Simulation summary

Formula  Space group  System  experimental value  Method  Remark  Result
Pb2BiNbO6  R3  using the Sn2BiNbO6 cell parameters  -  TASK  -  calculated band gap 3.27 eV
LiSnNO  R3m  -  -  SevenNet-l3i5 (machine-learned potential)  -  shear modulus (Hill average) 35.67 GPa; Young's modulus (Hill average) 92.12 GPa; elastic constant C11 175.9 GPa; elastic constant C12 68.92 GPa; elastic constant C13 29.49 GPa; elastic constant C33 97.25 GPa
LiVF6  C2/m  -  -  r2SCAN+D3(BJ)  -  volume 12.3 Å³/atom
YAgGe  P6_3mc  -  -  DFT-r2SCAN  -  volume 21.1 Å³/atom
KSnS3  P-1  -  -  RS-DDH  -  calculated band gap 2.93 eV
Ti4PtCu  P4/mmm  using the Ti4PtAg cell parameters  -  DFT (LDA)  -  density of states within about 0.2 eV of the Fermi level 0.757 states/eV per atom
hexagonal lanthanum oxide  P-3m1  uniaxially strained by -1.5% along [11-20]  unstrained La2O3 (P-3m1): highest zone-centre phonon = 408 cm⁻¹ (single crystal, Raman spectroscopy)  DFT-PBEsol  without LO-TO splitting  highest zone-center phonon 439 cm-1
Al4CN2O  I-42m  at 12 gigapascals  -  DFT-HSE06  -  calculated band gap 3.05 eV
RbIrS2  P-3m1  -  -  RPA@r2SCAN  -  formation energy -0.86 eV/atom
In4AsSb3  Pmm2  (001) plane strained biaxially by -2%  -  DFT-r2SCAN  -  energy relative to the unstrained cell 5.729 meV/atom; mean in-plane stress, positive in tension -1.398 GPa
Mg2TeF2  I4/mmm  -  -  DFT-r2SCAN  -  density of states within about 0.2 eV of the Fermi level 0.116 states/eV per atom
FrInSe2  R-3m  -  -  DFT-r2SCAN  without LO-TO splitting  highest zone-center phonon 179 cm-1
CuF3  C2/m  -2.4% biaxial strain in the (001) plane, other dimensions held  -  PBEsol+DMFT  -  largest lasting moment of a d shell in the paramagnet 1.789 μB; largest instantaneous moment of a d shell 1.838 μB
Mg3Zn2Se5  I-4m2  uniaxially strained by +3% along [110]  -  MACE-MPA-0 (machine-learned potential)  -  volume 25.9 Å³/atom
CdZnO2  Pmn2_1  -  -  optB88-vdW  -  calculated band gap 0.16 eV
CaMoN2  P6_3/mmc  -  -  DFT-PBEsol  -  volume 11.0 Å³/atom
MgZn3STe3  Amm2  -  -  optPBE-vdW  -  transverse speed of sound in a polycrystal 1.989 km/s; elastic Debye temperature 216.7 K
YLuV2Se8  I-4  +1.5% biaxial strain in the (001) plane, other dimensions held  -  DFT-r2SCAN  -  calculated band gap 0.34 eV
Sc2TeSe  P-6m2  uniaxially strained by +1.5% along [0001]  -  rSCAN  -  density of states within about 0.2 eV of the Fermi level 0.668 states/eV per atom; mean Fermi velocity 3.081 10⁵ m/s; energy relative to the unstrained cell 1.353 meV/atom; uniaxial stress, positive in tension 1.242 GPa
LiZrPdAl  F-43m  -  -  PET-MAD-S 1.6+D3(BJ) (machine-learned potential)  without LO-TO splitting  highest zone-center phonon 401 cm-1
Zr4Ta4SiGe3  Amm2  -  -  DFT-PBEsol  doubtful: it relaxed to a cell whose proportions differ from the given one's by over 8%  volume 18.1 Å³/atom
GaAl3  C2/m  -  -  PET-MAD-S 1.6 (machine-learned potential)  -  volume 16.1 Å³/atom
In6P3As2Sb  P-4m2  -  -  GFN1-xTB (tight binding)  -  volume 28.2 Å³/atom
CuAu-ordered copper indium sulfide  P-4m2  (001) plane strained biaxially by -0.5%  unstrained CuInS2 (I-42d): volume = 21.20 Å³/atom (diffraction)  BEEF-vdW  -  volume 22.2 Å³/atom